DFT results

Calculations on Ga6N2P3As [P3m1, no. 156] (ε_biax = +1% in the (0001) plane) with HISS yield a volume of 17.5 Å³ per atom. Calculations on chalcopyrite AgGaS2 [I-42d, no. 122] with AM05 yield a volume of 21.1 Å³ per atom. Measurements on AgGaS2 (I-42d) find a volume of 21.30 Å³/atom (diffraction). Calculations on MoAl [P63/mmc] with optB88-vdW yield a volume of 15.6 Å³ per atom. Calculations on CaLaRu2Sn2 [P4mm, no. 99] (ε_biax = +1.5% in the (001) plane) with mBEEF yield a volume of 24.9 Å³ per atom. With PET-OMAD-S (machine-learned potential), we obtain for Si7C5 [P31m, no. 157] a volume of 11.6 Å³ per atom. With MS1, we obtain for Al2AgCu5 [P4/mmm, no. 123] a volume of 12.7 Å³ per atom. Calculations on Al2BAs3 [I-4m2, no. 119] with DFT-LDA yield a volume of 19.2 Å³ per atom. Calculations on ordered PbS0.25Se0.5Te0.25 [R3m, no. 160] (pressurized to 6 GPa) with r2SCAN meta-GGA yield a volume of 27.2 Å³ per atom. With PET-MAD-S 1.6 (machine-learned potential), we obtain for TlPS2Se2 [P1, no. 1] a volume of 27.7 Å³ per atom. Calculations on beta-NaFeO2-type MgSnN2 with DFT (PBEsol) yield a volume of 13.9 Å³ per atom. With r2SCAN+SOC, we obtain for Co2RhNi3Mg6 [Immm] (-2% biaxial strain in the (001) plane) a volume of 13.3 Å³ per atom. Calculations on AlRu [P4/mmm] with DFT-LDA yield a volume of 12.9 Å³ per atom. In the lab, AlRu (Pm-3m) shows a volume of 13.39 Å³/atom (diffraction). Calculations on LaYTl2S4 [P2/m, no. 10] (ε_biax = +2.4% in the (001) plane) with r2SCAN meta-GGA yield a volume of 28.6 Å³ per atom. Calculations on GeTiS2Se2 [P3m1, no. 156] with r2SCAN+rVV10 yield a volume of 21.2 Å³ per atom. With PET-OMAD-S (machine-learned potential), we obtain for CaGa2As2 [R-3m, no. 166] a volume of 22.6 Å³ per atom. With HSE06 hybrid DFT, we obtain for GeP2 [Pa-3, no. 205] a volume of 17.3 Å³ per atom.